* YScGaN3 (yttrium scandium gallium nitride) (P3m1, #156): DFT-PBEsol C13 100.1 GPa, C33 378.9 GPa, C44 79.66 GPa, VRH Poisson's ratio 0.319, vL (polycrystal) 7.178 km/s, vt (polycrystal) 3.703 km/s
* V-Pt compound VPt (P4/mmm, #123): WC average volume per atom 13.9 Å^3/atom [experiment: volume 14.08 Å³/atom (diffraction)]